Computed values

Task: estimate the r2SCAN result for Y2Si2O7 [P21/m].
Answer: wavenumber shift per unit pressure of the highest-lying mode 4.9 cm-1/GPa, Grüneisen constant of the highest-frequency vibration 0.53, minimum mode Grüneisen parameter γ_min (ω ≥ 50 cm-1) -0.5 and B 114 GPa
In the lab, Y2Si2O7 (γ, P21/c) shows a bulk modulus of 112 GPa (ceramic).

Task: estimate the r2SCAN result for La2OSeF2 [R-3m].
Answer: wavenumber shift per unit pressure of the highest-lying mode 2.3 cm-1/GPa, Grüneisen constant of the highest-frequency vibration 0.45, minimum mode Grüneisen parameter γ_min (ω ≥ 50 cm-1) 0.11 and B 97 GPa

Q: What does r2SCAN+rVV10 give for tetragonal Cu2MnSiTe4 [I-42m, tetragonal]?
A: The wavenumber shift per unit pressure of the highest-lying mode is 6.7 cm-1/GPa, the Grüneisen constant of the highest-frequency vibration is 1.08, the minimum mode Grüneisen parameter γ_min (ω ≥ 50 cm-1) is -0.3 and the B is 57 GPa.

Q: What does r2SCAN give for theta-TaN [P-6m2]?
A: The wavenumber shift per unit pressure of the highest-lying mode is 3.5 cm-1/GPa, the Grüneisen constant of the highest-frequency vibration is 2.27, the minimum mode Grüneisen parameter γ_min (ω ≥ 50 cm-1) is 1.7 and the B is 359 GPa.
Measurements on it find a bulk modulus of 369 GPa (powder, synchrotron XRD in a diamond anvil cell to 41 GPa).

Q: What does r2SCAN give for orthorhombic TiRuSi [Pnma, orthorhombic]?
A: The wavenumber shift per unit pressure of the highest-lying mode is 3.4 cm-1/GPa, the Grüneisen constant of the highest-frequency vibration is 1.52, the minimum mode Grüneisen parameter γ_min (ω ≥ 50 cm-1) is -1.4 and the B is 196 GPa.

Task: estimate the r2SCAN result for monoclinic MgTi2O2(PO4)2 [P2_1/c, monoclinic].
Answer: wavenumber shift per unit pressure of the highest-lying mode 5.3 cm-1/GPa, Grüneisen constant of the highest-frequency vibration 0.49 and B 107 GPa

Task: estimate the r2SCAN result for HfBeSi [P63/mmc].
Answer: wavenumber shift per unit pressure of the highest-lying mode 5.4 cm-1/GPa, Grüneisen constant of the highest-frequency vibration 1.20, minimum mode Grüneisen parameter γ_min (ω ≥ 50 cm-1) 1.12 and B 152 GPa

Task: estimate the r2SCAN result for CuO [P42/mmc].
Answer: wavenumber shift per unit pressure of the highest-lying mode 4.1 cm-1/GPa, Grüneisen constant of the highest-frequency vibration 1.07, minimum mode Grüneisen parameter γ_min (ω ≥ 50 cm-1) -0.07 and B 159 GPa

Q: What does r2SCAN give for tetragonal CaIr2Ge2 [I4/mmm, tetragonal]?
A: The wavenumber shift per unit pressure of the highest-lying mode is 4.5 cm-1/GPa, the Grüneisen constant of the highest-frequency vibration is 2.09, the minimum mode Grüneisen parameter γ_min (ω ≥ 50 cm-1) is 0.9 and the B is 130 GPa.

Task: estimate the r2SCAN result for orthorhombic Cs2LiVO4 [Cmc2_1, orthorhombic].
Answer: wavenumber shift per unit pressure of the highest-lying mode 6.2 cm-1/GPa, Grüneisen constant of the highest-frequency vibration 0.23, minimum mode Grüneisen parameter γ_min (ω ≥ 50 cm-1) -0.03 and B 32 GPa

Q: What does r2SCAN give for CuCdVO4 [Cmcm]?
A: The wavenumber shift per unit pressure of the highest-lying mode is 4.4 cm-1/GPa, the Grüneisen constant of the highest-frequency vibration is 0.58 and the B is 109 GPa.

Q: What does r2SCAN+rVV10 give for churchite-(Y) (YPO4·2H2O)?
A: The wavenumber shift per unit pressure of the highest-lying mode is -16.9 cm-1/GPa, the Grüneisen constant of the highest-frequency vibration is -0.39, the minimum mode Grüneisen parameter γ_min (ω ≥ 50 cm-1) is -2.0 and the B is 77 GPa.